tetragonal Ti₂NbCN₂ in I4mm, tetragonal; PET-OMat-S (machine-learned potential); elastic stiffness coefficient c44 137.6 GPa; ν_VRH 0.244; isotropic aggregate V_P 8.822 km/s; shear sound speed (polycrystalline) 5.135 km/s; Debye temperature Θ_D from the average sound velocity 778.0 K
Hf in Fm-3m; PET-OMAD-S (machine-learned potential); mean atomic volume 21.6 Å³/atom [measured: Hf (P63/mmc): volume = 22.38 Å³/atom (diffraction)]
tetragonal AlZrCSi in P4/mmm, tetragonal; MACE-MPA-0 (machine-learned potential); elastic stiffness coefficient c44 9.97 GPa; ν_VRH 0.358
rock-salt NaF in Fm-3m, at 3 GPa; GGA-PBEsol; electron effective mass 0.56 m_e
tetragonal Ga₂PSb in I4̄2d, tetragonal; GGA-PBEsol; calculated smallest direct gap 0.794 eV
fcc aluminium; EAM (force field); mean atomic volume 16.4 Å³/atom [measured: volume = 16.41 Å³/atom (diffraction)]
rhombohedral CaCdC₂O₆ in R3̄, rhombohedral; GGA-PBE; mean atomic volume 12.3 Å³/atom
ScAlN2 in P4/mmm, -1% uniaxial strain along [110]; GGA-PBEsol; bulk modulus 232 GPa
hexagonal LaCu₂ in P6/mmm, hexagonal, at 7.5 GPa; GGA-PBEsol; DOS near E_F (about ±0.2 eV) 0.607 states/eV per atom; mean Fermi speed 5.269 10⁵ m/s; unscreened plasma energy averaged over polarisation directions 5.406 eV; ħω_p,ab 5.748 eV; c-axis unscreened plasma energy 4.649 eV; directionally averaged resistivity–mean free path product 10.44 10⁻¹⁶ Ω m²
cubic beryllium telluride in F4̄3m, cubic, +2% uniaxial strain along [111]; GGA-PBEsol; a-axis lattice constant 5.633 angstrom; theoretical density 5.079 g/cc; mean nearest-neighbour distance 2.433 angstrom; shortest center-to-vertex distance in the Te coordination polyhedron 2.433 angstrom; largest Te–ligand distance in the first coordination shell 2.459 angstrom; ⟨ε_⊥⟩ -0.329 % [measured: unstrained BeTe (sphalerite, F-43m): a = 5.626 Å (298 K); unstrained BeTe (zincblende, F-43m): density = 5.09 g/cm³ (calculated (X-ray) density)]
δ′-niobium(III) nitride in P6₃/mmc, hexagonal; r²SCAN; Debye temperature Θ_D from the average sound velocity 756.4 K [measured: NbN (phase not stated): Debye temperature = 309 K]
Al2ScInN4 in P4mm; GGA-PBEsol (remark: doubtful); m_h* (harmonic average over directions) 0.542 m_e
tetragonal TiPt₂Al in P4mm, tetragonal; GGA-PBEsol; bulk modulus 180 GPa
rock salt magnesium selenide in Fm3̄m, cubic; HSE06@PBE; calculated E_g 2.73 eV [measured: MgSe (zincblende, F-43m): band gap = 4.0 eV]
tetragonal Ca₂Bi in I4/mmm, tetragonal; revTPSS; mean atomic volume 33.0 Å³/atom [measured: volume = 30.71 Å³/atom (diffraction)]
Cd2MgS3 in P3m1; GGA-PBEsol; mean atomic volume 24.0 Å³/atom